DFT results

HSEsol predicts that CsSnBrCl2 perovskite (space group P4/mmm, tetragonal) has a volume of 35 Å³ per atom. r2SCAN+U gives iron(II) oxide (space group Immm, orthorhombic) a volume of 10 Å³ per atom. Experimentally, FeO (R-3m) has a volume of 10.07 Å³/atom (8 K, diffraction). r2SCAN meta-GGA gives sodium phosphide (Na3P11) (space group Pbcn, orthorhombic) a volume of 23 Å³ per atom. When Na3P11 (Pbcn) is measured, the volume is 22.77 Å³/atom (diffraction). r2SCAN meta-GGA predicts that lanthanum copper arsenide (La3Cu3As4) (space group I-43d, cubic) has a volume of 21 Å³ per atom. DFT (PBE) gives cobalt chloride (space group R-3m, rhombohedral) a volume of 24 Å³ per atom. When CoCl2 (R-3m) is measured, the volume is 21.09 Å³/atom (diffraction). r2SCAN meta-GGA gives nickel bismuth selenide (Ni3Bi2Se2) (space group R-3c, rhombohedral) a volume of 19 Å³ per atom. Experiment gives Ni3Bi2Se2 (C2/m) a volume of 19.37 Å³/atom (diffraction). r2SCAN meta-GGA predicts that lithium nickel oxide (LiNi2O4) (space group Imma, orthorhombic) has a volume of 9 Å³ per atom. r2SCAN+rVV10 gives silver iodide (AgI2) (space group P-3m1, trigonal) a volume of 31 Å³ per atom. r2SCAN meta-GGA gives lithium magnesium manganese telluride (LiMg3Mn2Te6) (space group P1, triclinic) a volume of 32 Å³ per atom. r2SCAN meta-GGA gives Mg2MnPCl3 (space group P3m1, trigonal) a volume of 22 Å³ per atom. DFT (PBE) gives CsSnCl3 (space group P-3m1) a volume of 45 Å³ per atom. In experiments on CsSnCl3 (Pm-3m), the volume is 33.35 Å³/atom (diffraction). r2SCAN meta-GGA gives AuMo3SeI5 (space group P-1) a volume of 34 Å³ per atom. DFT (PBE) gives chromium manganese gallium carbide (CrMnGaC) (space group R3m, rhombohedral) a volume of 11 Å³ per atom. r2SCAN+rVV10 gives potassium copper titanium iodide (KCuTiI6) (space group R3, rhombohedral) a volume of 38 Å³ per atom. r2SCAN meta-GGA predicts that Sr2CdAs2 (space group Cmc21) has a volume of 29 Å³ per atom. Experimentally, Sr2CdAs2 (Cmc21) has a volume of 28.52 Å³/atom (150 K, diffraction). r2SCAN meta-GGA gives alpha-cesium chromium triiodide (space group P6_3/mmc, hexagonal) a volume of 40 Å³ per atom. r2SCAN+D4 predicts that B2P6S12 (space group P-1) has a volume of 23 Å³ per atom. PBE0 gives rubidium zirconium fluoride (Rb3ZrF7) (space group Fmm2, orthorhombic) (no spin) a volume of 20 Å³ per atom. r2SCAN+U gives cesium cerium bromide (CsCe3Br10) (space group Fm-3m, cubic) a volume of 33 Å³ per atom. r2SCAN+rVV10 predicts that Sc(OH)2Br (space group P2_1/c, monoclinic) has a volume of 14 Å³ per atom. r2SCAN+rVV10 gives rubidium nickel sulfide (RbNi4S4) (space group Cmmm, orthorhombic) a volume of 21 Å³ per atom. r2SCAN+U+rVV10 predicts that rubidium chromium chloride (Rb2CrCl6) (space group Fm-3m, cubic) has a volume of 26 Å³ per atom. r2SCAN+rVV10 gives lanthanum iodide (La2I3) (space group C2/m, monoclinic) a volume of 40 Å³ per atom. r2SCAN meta-GGA predicts that cesium nickel iron oxide (Cs4NiFe3O8) (space group P-4, tetragonal) has a volume of 18 Å³ per atom. r2SCAN+rVV10 predicts that potassium manganese vanadium fluoride (K2MnVF6) (space group R-3, rhombohedral) has a volume of 14 Å³ per atom. DFT (PBE) predicts that Nb (space group P6/mmm) has a volume of 19 Å³ per atom. In the lab, Nb (Im-3m) shows a volume of 18.56 Å³/atom (diffraction). r2SCAN+rVV10 gives lithium palladium fluoride (Li2PdF6) (space group Pnnm, orthorhombic) a volume of 10 Å³ per atom. Experimentally, Li2PdF6 (P21/c) has a volume of 10.73 Å³/atom (diffraction). DFT (PBE) gives cerium yttrium antimonide (Ce2Y3Sb3) (space group P4/mmm, tetragonal) a volume of 28 Å³ per atom. r2SCAN meta-GGA gives InIrS3 (space group Fddd) (no spin) a volume of 20 Å³ per atom. r2SCAN+rVV10 gives iron zirconium chloride (FeZrCl6) (space group P-31c, trigonal) a volume of 24 Å³ per atom. Experiment gives FeZrCl6 (P-31c) a volume of 25.20 Å³/atom (diffraction). r2SCAN+rVV10 predicts that lutetium bismuth chloride (LuBiCl6) (space group Amm2, orthorhombic) has a volume of 24 Å³ per atom. r2SCAN meta-GGA gives ScHfAl4 (space group F-43m) a volume of 17 Å³ per atom.